rhombohedral Na3AsSe3 (R3c, No. 161) by PBEsol → hole conductivity effective mass (directional harmonic mean) 1.075 m0
orthorhombic Nb2Pd3S8 (Pbam, No. 55) by PBE → hole conductivity effective mass (directional harmonic mean) 0.834 m0
monoclinic Li2CO3, (100) biaxial strain, ε = -0.75% by PBE (remark: doubtful) → hole conductivity effective mass (directional harmonic mean) 5.392 m0
2H-SiC (P6_3mc, No. 186), (10-10) biaxial strain, ε∥ = +2.4%, ε⊥ = 0 by AM05 → hole conductivity effective mass (directional harmonic mean) 0.657 m0, strain-induced change in total energy 20.66 meV/atom, mean biaxial stress (tension positive) 12.51 GPa [expt.: SiC (6H, P63mc): hole mass 1 m_e (p-type, Hall measurements)]
HgPSe2S, free-standing 2D crystal by PBEsol → hole conductivity effective mass (directional harmonic mean) 0.410 m0
cubic pyrochlore Nb2Pb2O7, (001) biaxial strain, ε = -2.4% by PBEsol (remark: doubtful) → hole conductivity effective mass (directional harmonic mean) 1.412 m0
GaAlAsSb (P3m1) by PBEsol (remark: doubtful: the gap is so narrow that the bands may be inverted) → hole conductivity effective mass (directional harmonic mean) 0.126 m0
cristobalite-like BPO4 by PBE+D3(BJ) (remark: doubtful) → hole conductivity effective mass (directional harmonic mean) 3.684 m0
YScInN3 (P3m1) by PBEsol → hole conductivity effective mass (directional harmonic mean) 0.589 m0, modulus of rigidity (Hill average) 105.8 GPa, VRH-averaged elastic modulus E 266.6 GPa, elastic constant C11 355.2 GPa, elastic constant C12 111.8 GPa
h-BN (P6_3/mmc, No. 194), (0001) biaxial strain, ε = -1% by rev-vdW-DF2 (remark: doubtful) → hole conductivity effective mass (directional harmonic mean) 1.148 m0
NaInPI (R3m) by optB88-vdW → hole conductivity effective mass (directional harmonic mean) 0.326 m0
orthorhombic ZnSnN2 (Pna21) by SCAN → hole conductivity effective mass (directional harmonic mean) 0.152 m0
MnGeO3 ilmenite, P = 5 GPa by r2SCAN → hole conductivity effective mass (directional harmonic mean) 2.565 m0, maximum spin magnetic moment on a single atom 4.495 μ_B [expt.: MnGeO3 (R-3) at ambient pressure: ordered moment 4.6 μB (for Mn, 4.2 K, time-of-flight neutron powder diffraction)]
ZrTi3O8 (C222), +2.4% biaxial strain in the (010) plane, other dimensions held by r2SCAN (remark: doubtful) → hole conductivity effective mass (directional harmonic mean) 2.450 m0
tetragonal Li3Na2F5 (I4/mmm, No. 139), (001) biaxial strain, ε = -1.5% by PW91 (remark: doubtful) → hole conductivity effective mass (directional harmonic mean) 3.247 m0
cubic TlCsCl3 (Fm-3m, No. 225), (001) biaxial strain, ε∥ = -3%, ε⊥ = 0 by r2SCAN → hole conductivity effective mass (directional harmonic mean) 0.538 m0, strain-induced change in total energy 12.49 meV/atom, mean biaxial stress (tension positive) -1.917 GPa
hexagonal SiO2 (P6_222, No. 180), (0001) biaxial strain, ε = -1.2% by LDA (remark: doubtful) → hole conductivity effective mass (directional harmonic mean) 2.140 m0
hexagonal ScN (P6_3/mmc, No. 194), (0001) biaxial strain, ε = -0.75% by PBE → hole conductivity effective mass (directional harmonic mean) 0.337 m0, strain-induced change in total energy 1.732 meV/atom, mean biaxial stress (tension positive) -2.588 GPa
SnPtS4 (Imma), +3% shear strain between [100] and [010] by PBE → hole conductivity effective mass (directional harmonic mean) 0.693 m0
SnSi7C8 (R3m), -0.5% biaxial strain in the (0001) plane by GFN1-xTB (tight binding) → hole conductivity effective mass (directional harmonic mean) 1.426 m0
monoclinic Mo4S7Se (Cm, No. 8) by LDA → hole conductivity effective mass (directional harmonic mean) 0.760 m0
rhombohedral TiHfPb2O6 (R3m, No. 160) by PBE → hole conductivity effective mass (directional harmonic mean) 0.606 m0
Pb4SSeTe2 (Pmm2), +0.8% biaxial strain in the (001) plane by PBEsol (remark: doubtful: the gap is so narrow that the bands may be inverted) → hole conductivity effective mass (directional harmonic mean) 0.101 m0
trigonal TiSiC2 (P3m1, No. 156), (0001) biaxial strain, ε∥ = +3%, ε⊥ = 0 by LDA (remark: doubtful) → hole conductivity effective mass (directional harmonic mean) 1.449 m0